First-principles data

Within HSE06@PBE, In2GaAlO6 (Cm, #8) is found to have a calculated band gap of 3.13 eV.
In experiments on HfB (Fm-3m), the band gap is 0 eV (cubic, a metal, no gap). Within revPBE, rock-salt hafnium monoboride is found to have a calculated band gap of 0.00 eV.
Within LDA, Fe5Ni3 (C222, #21) (under biaxial strain of +1% in the (001) plane) is found to have a calculated band gap of 0.00 eV.
Within PBEsol, Al4SbAs3 (P3m1, #156) (same cell size and shape as Ga4SbAs3) is found to have a calculated band gap of 0.60 eV.
HfTiGe2 (Pmma, #51) was studied in LDA, where its calculated band gap equals 0.00 eV.
In2GaPSb2 (I-4m2, #119) (-1% uniaxial strain parallel to [001]) was studied in PBE0, where its calculated band gap equals 1.04 eV.
Within PBEsol, Ag4CuNiSn2 (Pm) (-1.2% biaxial strain in the (010) plane) is found to have a calculated band gap of 0.00 eV.
As measured, unstrained Zn3WN4 (Pmn21) has a band gap of 4.0 eV (powder, diffuse reflectance). Within PBE0@PBE, cation-ordered wurtzite Zn3WN4 (under biaxial strain of -3.6% in the (100) plane) is found to have a calculated band gap of 4.78 eV.
Within LDA, TiMo6 (Fmmm, #69) (under biaxial strain of -0.8% in the (010) plane) is found to have a calculated band gap of 0.00 eV.
Within HSE06@PBE, InGaSe2 (P-6m2, #187) is found to have a calculated band gap of 1.13 eV.
KO3Br (R3m) (-2% biaxial strain in the (0001) plane) was studied in GW (G0W0@PBE), where its calculated band gap equals 6.55 eV.
Ge2V2Te5 (P-3m1) (-1.5% biaxial strain in the (0001) plane, other dimensions held) was studied in rVV10, where its calculated band gap equals 0.00 eV.
MgZnBr4 (Cmmm, #65) was studied in B3LYP, where its calculated band gap equals 3.69 eV.
Within PBEsol, ScInN2 (R-3m, #166) is found to have a calculated band gap of 1.84 eV.
Within HSE06, LaGeAlTiO6 (F-43m, #216) is found to have a calculated band gap of 4.08 eV.
In experiments on unstrained AlN (zinc blende, F-43m), the band gap is 5.34 eV (indirect). Within PBE, cubic aluminum nitride (F-43m, #216) (+0.8% uniaxial strain parallel to [111]) is found to have a calculated band gap of 3.27 eV.